DFT results

crystal & symmetry & measured & theory & result \\
\hline
orthorhombic gallium sesquioxide & Fddd, orthorhombic & Ga2O3 (C2/m): electronic permittivity 3.72 (square of refractive index) & r²SCAN & optical dielectric constant calculated with r2SCAN 3.81 \\
tetragonal SrCuO2 & P42/mmc, tetragonal & SrCuO2 (Cmcm): band gap 1.42 eV (single crystal, 300 K, polarized absorption), density 5.32 g/cm³ (single crystal, X-ray density) & HSE06 & theoretical E_g^dir 3.09 eV; theoretical density 5.56 g/cm³; decomposition energy ΔE_d (compound minus competing phases) 62 meV per atom \\
orthorhombic MgCoN & Pnma, orthorhombic & - & PBEsol & theoretical density 5.13 g/cm³; decomposition energy ΔE_d (compound minus competing phases) 192 meV per atom; DOS at E_F 0.27 per eV per atom \\
orthorhombic Ag5SbPON & Pmma, orthorhombic & - & r2SCAN+rVV10 & formation energy per atom -0.17 eV atom⁻¹ \\